Computed values

Q: What does PBEsol give for Y₂C electride?
A: The mean atomic volume is 22.2 Å3/atom.
In the lab, Y2C (R-3m) shows a volume of 22.71 Å³/atom (diffraction).

Q: What does SevenNet-l3i5 (machine-learned potential) give for Cu2Au6In (Immm) (remark: doubtful: it relaxed to a cell whose proportions differ from the given one's by over 8%)?
A: The mean atomic volume is 17.3 Å3/atom.